DFT results

SevenNet-0 (machine-learned potential) run on vacancy-ordered double perovskite Rb2ZrCl6 [Fm-3m] finished: bulk modulus K = 8 GPa
GGA-PBE run on ZB InP finished: bulk modulus K = 59 GPa [experimental value: bulk modulus 71 GPa (from measured elastic constants)]
GGA-PBEsol run on RbGaTe₂ [#194] finished: bulk modulus K = 32 GPa
PET-OMat-S (machine-learned potential) run on TaNbC₂ [#187] finished: bulk modulus K = 272 GPa
GGA-PBEsol run on rock-salt HfN [#225] finished: bulk modulus K = 292 GPa [experimental value: bulk modulus 260 GPa]
GGA-PBE run on Au [Fm-3m] finished: bulk modulus K = 140 GPa [experimental value: bulk modulus 167 GPa]
PET-OMAD-S (machine-learned potential) run on ZrNb2MoN4 [P-3m1] finished: bulk modulus K = 292 GPa
r²SCAN run on B2 ScPt finished: bulk modulus K = 149 GPa
EAM (force field) run on Fe₄Co₃Pt [#229] finished: bulk modulus K = 219 GPa
PET-OMat-S (machine-learned potential) run on Fe2Co2PdNi3 [Pmm2] finished: bulk modulus K = 108 GPa
PET-OMat-S (machine-learned potential) run on Ni₃Sn₂Sb₂ [#8] finished: bulk modulus K = 98 GPa
EAM (force field) run on Pt6CuAl [P4/mmm] finished: bulk modulus K = 253 GPa
rigid-ion Morse (force field) run on t-ZrO₂ (remark: doubtful: this method may have relaxed the cell to another structure than the given one) finished: bulk modulus K = 303 GPa [experimental value: ZrO2 (phase not stated): bulk modulus 212 GPa]
PET-OMAD-S (machine-learned potential) run on Ga₃P₂Sb [#156] finished: bulk modulus K = 66 GPa
MACE-MPA-0 (machine-learned potential) run on BaCaHf₂O₆ [#25] finished: bulk modulus K = 144 GPa
PET-MAD-S 1.6 (machine-learned potential) run on TaNbBi₂ [#44] finished: bulk modulus K = 122 GPa